Computed values

formula & space group & system & functional & remark & result & lab value \\
\hline
AlSn3Cu2 & Fmm2 & - & DFT (PBEsol) & without LO-TO splitting & maximum zone-center phonon frequency (no LO-TO splitting) 180 cm-1 & - \\
AlB2P2As & Imm2 & - & PBEsol+D3 & doubtful: it includes the strain energy of another functional's geometry & E_f -0.20 eV/atom & - \\
RbBaBO3 & C2/m & - & DFT (PBEsol) & doubtful & orientationally averaged effective hole mass (harmonic average) 3.923 m_e & - \\
silicon phosphide (SiP) & R3m, #160 & - & HSE06+D3(BJ) & - & cell volume per atom 19.1 Å³/atom & SiP (Cmc21): volume = 20.64 Å³/atom (293 K, diffraction) \\
Mo3Pd & Pm-3n, #223 & in the Nb3Pd lattice & mBEEF & - & D(E) averaged from about 0.2 eV below to about 0.2 eV above EF 1.153 states/eV per atom & - \\
BeZnCd4Te6 & Cm & - & PET-OMAD-S (machine-learned potential) & without LO-TO splitting & maximum zone-center phonon frequency (no LO-TO splitting) 422 cm-1 & - \\
Rb2MgCdAs2 & P-4m2 & - & r2SCAN meta-GGA & - & cell volume per atom 29.1 Å³/atom & - \\
chalcopyrite MgSiAs2 & I-42d & - & TM & - & computed band gap Eg 1.13 eV & band gap = 1.83 eV \\
Ag2HgGeTe4 & I-4, #82 & -1.5% (001) biaxial strain & SG4 & - & cell volume per atom 30.9 Å³/atom & - \\
C16 Zr2Ni & - & uniaxial [110] strain of +1.5% & r2SCAN meta-GGA & - & cell volume per atom 18.3 Å³/atom & unstrained Zr2Ni (I4/mcm): volume = 18.32 Å³/atom (diffraction) \\
Y2Rh3Zn & R-3m & - & PET-MAD-S 1.6 (machine-learned potential) & - & Hill shear modulus 54.37 GPa; Hill-averaged Young's modulus 143.5 GPa; C11 220.9 GPa; C12 79.91 GPa; C13 93.39 GPa; C33 221.7 GPa & - \\
L12 Ni3Ge & Pm-3m, #221 & - & PET-OMat-S (machine-learned potential) & - & cell volume per atom 11.4 Å³/atom & - \\
ZnPbF6 & R-3, #148 & uniaxial [1-100] strain of +3% & MACE-MPA-0 (machine-learned potential) & - & lowest zone-centre optic mode frequency (negative when imaginary) 92.72 cm-1 & - \\
barium disulfide (BaS2) & I4/mcm, #140 & in the SrS2 lattice & r2SCAN meta-GGA & - & computed smallest valence-to-conduction band gap at the same k-point 2.102 eV & - \\
ThOHF & R-3m, #166 & - & rVV10 & - & CBM effective mass 5.36 m_e & - \\
Ca2InSbO6 & C2/m, #12 & - & optPBE-vdW & - & computed smallest valence-to-conduction band gap at the same k-point 2.137 eV & Ca2InSbO6 (P21/c): band gap = 4.5 eV (powder, diffuse reflectance) \\